Formula	Space group	Theory	Result	measured
Ca3LaZn4	P4/mmm	r2SCAN	electron occupation of the 5d subshell per lanthanum atom 3.4; occupied La 5d band centre relative to EF -1.51 eV; electron occupation of the 4f subshell per lanthanum atom 0.2; occupied La 4f band centre relative to EF -0.80 eV; electron occupation of the 3d subshell per zinc atom 10; occupied Zn 3d band centre relative to EF -7.18 eV	-
Cs₃Hg₂CdCl₉	P-3m1	r²SCAN+rVV10	atomic volume 29.1 A^3/atom	-
YCuGe₃	P2/m	r2SCAN	NN Cu–Ge separation 2.33 Å; NN Y–Ge separation 3.05 Å	-
Cr₂Co₅Ir	Amm2	r2SCAN	net spin moment 0.29 Bohr magnetons per atom	-
Ag₂CoI₄	I-42m	r²SCAN+U+rVV10	average spin moment per Co atom including induced moments 3 Bohr magnetons	-
CTAS	P321	r2SCAN	energy separation ΔE to the next valence band 0.00 eV	-
HfNiCuAl	F-43m	r2SCAN	average imaginary part of the interband relative permittivity (800–2500 nm) 33	-
CuAs₂F₈	C2/m	r²SCAN+rVV10	calculated Eg 1.94 eV	-
Rb₂SeBr₆	Fm-3m	r²SCAN+rVV10	NN Se–Br separation 2.58 Å; NN Rb–Br separation 3.70 Å	-
ordered Na₀.₅Li₀.₅TlF₄	P2/m	r2SCAN	magnitude of CQ(Li) 0.194 MHz; Li NQR frequency ν_NQR (highest line) 0.098 MHz; Vzz(Tl) 4.95 ×10²¹ V/m²; ηQ(Tl) 0.29	-
C6H6BrClKNO3S	P21/c	r²SCAN+rVV10	mean Bader effective charge QB of Br 0.06 e; mean Bader effective charge QB of Cl -0.25 e	-
KBaSeBr	P4/mmm	r²SCAN+rVV10 shifted to the HSE06 gap	direct optical absorption onset E_onset at 1 μm⁻¹ 3.20 eV; calculated energy difference ΔE (absorption onset minus band gap) 0.02 eV; direct optical absorption onset E_onset at 10 μm⁻¹ 3.82 eV; linear absorption coefficient (direct transitions, 589 nm) 0.00 per μm; ideal solar cell efficiency for a 0.5 μm thick absorber with direct absorption only 2.8 %	-
Cs₂KPa₂O₇	I4/mmm	r2SCAN	mean atoms-in-molecules (AIM) basin volume for Cs 34.2 Å³; mean atoms-in-molecules (AIM) basin volume for K 18.9 Å³; mean atoms-in-molecules (AIM) basin volume for Pa 15.5 Å³; mean atoms-in-molecules (AIM) basin volume for O 16.0 Å³	-
Mg₂Rh₆C	Fm-3m	r2SCAN	Rh 4d projected DOS at the Fermi level (states/eV per Rh atom) 0.71; C 2p projected DOS at the Fermi level (states/eV per C atom) 0.27	-
Cr3Ti(PO4)6	P1	HSE06	calculated smallest valence-to-conduction band separation at the same k-point 1.18 eV	-
LiTl₂HgCl₅	Cmc2₁	r²SCAN+rVV10	atomic volume 26.1 A^3/atom	-
Tl3Mn2VTe6	C2/m	r²SCAN+rVV10	Vzz(Mn) 0.47 ×10²¹ V/m²; ηQ(Mn) 0.52; magnitude of CQ(Mn) 3.75 MHz; Mn NQR frequency ν_NQR (highest line) 1.07 MHz; Vzz(V) 1.26 ×10²¹ V/m²; ηQ(V) 0.53	-
CuPt-ordered InGaP2	R3m	r2SCAN	effective mass of electrons 0.12 mₑ	InGaP2 (partially ordered, R3m): electron mass = 0.08 m_e (film, from linear shift of interface free-electron to acceptor line in GaAs/InGaP2 heterostructure, magneto-photoluminescence)
Cs₂NaAlBi₂	Ibam	r²SCAN shifted to the HSE06 gap + SOC	long-wavelength index of refraction 3.05; optical permittivity ε_opt 9.31; refractive index at 589 nm 3.30; birefringence Δn at long wavelengths 0.348; birefringence value (Δn) at λ = 589 nm 0.438; direct optical absorption onset E_onset at 1 μm⁻¹ 0.94 eV	-
Y₂Sc₂Sn₂O	I4/mmm	r2SCAN	average imaginary part of the interband relative permittivity (800–2500 nm) 18	-
Mg6Rh5Ag	Cmmm	r2SCAN	K0 117 GPa	-
Fe₂Ge	P-62m	HSE06	calculated Eg 0.00 eV	-
potassium dicyanamide	P2₁/c	r2SCAN	ΔHf -0.26 eV atom⁻¹	-
LaY2Pd9	P4/mmm	r2SCAN	small-sphere absorption in water over the 400–700 nm range 8.4 μm²/μm³; small-sphere absorption in water over the 700–1350 nm range 6.2 μm²/μm³	-
Mn₂PtO₆	P321	r²SCAN+U	electron occupation of the 3d subshell per manganese atom 4.8; occupied Mn 3d band center relative to the valence band maximum -4.67 eV; electron occupation of the 5d subshell per platinum atom 7.5; occupied Pt 5d band center relative to the valence band maximum -4.27 eV; electron occupation of the 2p subshell per oxygen atom 4.9; occupied O 2p band center relative to the valence band maximum -3.93 eV	-
FrTl₄Cl₅	Immm	r²SCAN+rVV10	mean atoms-in-molecules (AIM) basin volume for Fr 42.0 Å³; mean atoms-in-molecules (AIM) basin volume for Tl 33.1 Å³; mean atoms-in-molecules (AIM) basin volume for Cl 33.8 Å³	-
Ag₈In₂Ga	C2/m	r2SCAN	CIE L* 89; CIELAB a* 0.00; CIELAB b* 3; C* value in CIELAB color space 3	-
Sn₂IF₃	C222₁	r2SCAN	calculated smallest valence-to-conduction band separation at the same k-point 3.01 eV; calculated Eg (with SOC) 2.74 eV	-
ZrPd9Te2	P4/mmm	r2SCAN	ρλ product along the least favorable axis 32.7 ×10⁻¹⁶ Ω m²	-
SrScIr₄	F-43m	r2SCAN	real part of the dielectric function at 633 nm -12; dielectric loss factor ε″ at 633 nm wavelength 42	-
PbFCl-type barium fluorobromide	-	HSE06	calculated Eg 6.06 eV	optical gap = 7.6 eV (excitation spectrum threshold)
SrTaF₆	R-3m	r2SCAN	me* in the ab plane 16 mₑ; electron mass parallel to the c-axis 14 mₑ	-